MS2 run on InPd6Mn [P4/mmm, tetragonal] finished: volume = 15.0 Å³/atom
r²SCAN run on Cu2InSn [Cmmm] finished: volume = 17.7 Å³/atom
r²SCAN run on V2LaSi2C [P4/mmm, tetragonal] finished: volume = 15.4 Å³/atom
SCAN run on NiAs-type BeTe finished: volume = 19.1 Å³/atom
PET-OMat-S (machine-learned potential) run on Cd3Ni6V2Ta [Cmmm, orthorhombic] finished: volume = 14.0 Å³/atom
HSE run on YPdAl5 [P4/mmm], +0.5% uniaxial strain along [100] finished: volume = 18.2 Å³/atom
PET-OMat-S (machine-learned potential) run on Cd6NiMn [I4/mmm, tetragonal], pressure: 12 GPa (remark: doubtful) finished: volume = 16.5 Å³/atom
PET-OMat-S (machine-learned potential) run on In5Au3Cu3Pd [P3m1, trigonal] finished: volume = 20.4 Å³/atom
GGA-PBEsol run on Co6FeHf2 [C2/m, monoclinic], +2% (010) biaxial strain finished: volume = 12.5 Å³/atom
GGA-PBEsol run on PtZr3Hf3Sb2 [P-62m, hexagonal] finished: volume = 21.0 Å³/atom
r²SCAN run on Bi2MgN [P63/mmc, hexagonal] finished: volume = 22.0 Å³/atom
GGA-PBEsol run on CaMg2Ir [Cmcm] finished: volume = 21.6 Å³/atom
WC run on SnIn2MgN4 [Pmm2, orthorhombic] finished: volume = 14.5 Å³/atom
r²SCAN run on Hg3CdS2TeSe [Amm2, orthorhombic] finished: volume = 29.1 Å³/atom
r2SCAN+D3(BJ) run on C3H6N2S [P21/c, monoclinic] finished: volume = 9.2 Å³/atom; vs measured: volume 9.55 Å³/atom (120 K, diffraction)
LDA run on Ag [Im-3m, cubic], uniaxial strain ∥ [001]: +2.4% finished: volume = 16.3 Å³/atom; vs measured: unstrained Ag (Fm-3m): volume 17.05 Å³/atom (293 K, diffraction)
GGA-PBEsol run on Ru2VTi3Si4 [Amm2, orthorhombic], uniaxial strain ∥ [010]: -1.5% finished: volume = 13.9 Å³/atom
HISS run on Y2PbC [P63/mmc] finished: volume = 22.7 Å³/atom
OFR2 run on Pd3V [P63/mmc, hexagonal] finished: volume = 14.2 Å³/atom; vs measured: Pd3V (I4/mmm): volume 14.34 Å³/atom (diffraction)
HSE run on GaAgSe2O8 [C2/m, monoclinic] finished: volume = 14.2 Å³/atom
GGA-PBEsol run on C4H12I4N2 [P-1] finished: volume = 14.6 Å³/atom; vs measured: volume 14.74 Å³/atom (295 K, diffraction)
HSE run on GaCuPd2 [P4/mmm, tetragonal] finished: volume = 13.9 Å³/atom
r²SCAN run on CrHfCN [I-4m2] finished: volume = 10.8 Å³/atom
GGA-PBEsol run on Al2ZnAg2S5 [Cm, monoclinic] finished: volume = 20.4 Å³/atom